1. Cu3Sc2IrO6 in C2/m: r²SCAN+U heat of formation -1.98 eV/atom
2. Ac2Si2S7 in Pc: r2SCAN meta-GGA heat of formation -1.63 eV/atom
3. Ag37Bi2 in P-3: r2SCAN meta-GGA heat of formation 0.03 eV/atom
4. Sr11Ta3O18 in P-3: r2SCAN meta-GGA heat of formation -3.12 eV/atom
5. Ti6O7 in P3121: r2SCAN meta-GGA heat of formation -2.91 eV/atom
6. Cu7TiTa7TcN16 in C2/m: r2SCAN meta-GGA heat of formation -0.67 eV/atom
7. Ba3Sr3Lu2Ir2O12 in R32: r2SCAN meta-GGA heat of formation -2.72 eV/atom
8. Ta35WN18 in P1: r2SCAN meta-GGA heat of formation -1.01 eV/atom
9. L12 ScAl3 in Pm-3m: r2SCAN meta-GGA heat of formation -0.48 eV/atom; vs lab value: formation enthalpy -174 kJ/mol (L12 ordered cubic, 300 K)
10. Cu2SiSe3 in Imm2: r2SCAN meta-GGA heat of formation -0.35 eV/atom
11. CuMgTeSe3O10 in P-1: r²SCAN+U+rVV10 heat of formation -1.22 eV/atom
12. W3Sb2O12 in P-3m1: r2SCAN meta-GGA heat of formation -2.01 eV/atom